Hf$_{2}$TiSe$_{6}$ (C2/m) by rev-vdW-DF2 -> mean atomic volume 24.5 Å³ per atom
MnAg$_{3}$ (I4/mmm) by r²SCAN (remark: not the ground state) -> mean atomic volume 17.0 Å³ per atom
In$_{4}$CuO$_{7}$ (C2/m), at a pressure of 16 GPa by r²SCAN -> mean atomic volume 11.0 Å³ per atom
PdNiIn2Bi (P3m1) by PBEsol -> mean atomic volume 20.2 Å³ per atom
SrMg$_{2}$Ir$_{4}$Si$_{4}$ (I-42m) by PET-MAD-S 1.6 (machine-learned potential) -> mean atomic volume 17.9 Å³ per atom
Hf$_{3}$Sn (P6$_{3}$/mmc) by HSE03 -> mean atomic volume 21.7 Å³ per atom
HgZn$_{2}$SeTe$_{2}$ (C222) by MACE-MPA-0 (machine-learned potential) -> mean atomic volume 26.6 Å³ per atom
ScAlO3 (R-3) by PBEsol -> mean atomic volume 9.7 Å³ per atom [observed: ScAlO3 (Pnma): volume 9.30 Å³/atom (293 K, diffraction)]